Computed values

When HoLiS₂ in R-3m, rhombohedral is calculated with r²SCAN, the cell volume per atom is 20 A^3/atom.
We ran r²SCAN on Rh₆WMg₅ in Immm, orthorhombic and found that its cell volume per atom is 15 A^3/atom.
We ran r²SCAN+rVV10 on Al₃Bi₅Br₁₂ in R-3c, rhombohedral and found that its cell volume per atom is 34 A^3/atom.
We ran r²SCAN on Sc2Fe3Si in R-3m and found that its cell volume per atom is 14 A^3/atom.
We ran r²SCAN on AlTaAu₂ in P4mm, tetragonal and found that its cell volume per atom is 17 A^3/atom.
We ran r²SCAN on Pt₄CeCa in F-43m, cubic and found that its cell volume per atom is 19 A^3/atom.
We ran r²SCAN+rVV10 on Gd3CI3 in P21/m and found that its cell volume per atom is 29 A^3/atom.
When Nb₂Na₂O₅Cl₂ in I4/mmm, tetragonal is calculated with r²SCAN, the cell volume per atom is 16 A^3/atom.
We ran r²SCAN on CaCs₆F₈ in R-3, rhombohedral and found that its cell volume per atom is 24 A^3/atom.
When LaNiSb3 in Pbcm is calculated with r²SCAN, the cell volume per atom is 25 A^3/atom. Experiment gives it a volume of 24.38 Å³/atom (298 K, diffraction).
When Y3W2N6 in I4/mmm is calculated with r²SCAN, the cell volume per atom is 13 A^3/atom.
When Cd₂Au₄Ce in I4/mmm, tetragonal is calculated with r²SCAN, the cell volume per atom is 21 A^3/atom.
We ran r²SCAN on Ir₇Ca₄Sb₆ in Im-3m, cubic and found that its cell volume per atom is 20 A^3/atom.
We ran r²SCAN on CuPd₄La in P-6m2, hexagonal and found that its cell volume per atom is 18 A^3/atom.
We ran r²SCAN on cubic perovskite MgAgF₃ and found that its cell volume per atom is 12 A^3/atom.
We ran r²SCAN on Ca2RhPt2 in Immm and found that its cell volume per atom is 21 A^3/atom.
When PbAgCsF₆ in P312, trigonal is calculated with r²SCAN, the cell volume per atom is 23 A^3/atom.
We ran r²SCAN+rVV10 on ZrGa₂I₄Br₂ in C2/m, monoclinic and found that its cell volume per atom is 37 A^3/atom.
When Rh₂Th in P6₃/mmc, hexagonal is calculated with r²SCAN, the cell volume per atom is 19 A^3/atom. Measurements on it find a volume of 18.09 Å³/atom (diffraction).
When Cu₃Pd₆Mn in P2₁/m, monoclinic is calculated with r²SCAN, the cell volume per atom is 14 A^3/atom.
We ran r²SCAN on Y2MgNi2 in Cmmm and found that its cell volume per atom is 21 A^3/atom.
We ran r²SCAN+U+rVV10 on TlFeCl3 in C2/m and found that its cell volume per atom is 27 A^3/atom.
When C18H30Ni2O24Zn in C2 is calculated with r²SCAN+U+rVV10, the cell volume per atom is 9 A^3/atom.
When Sc3Ge in P42/n is calculated with r²SCAN, the cell volume per atom is 22 A^3/atom.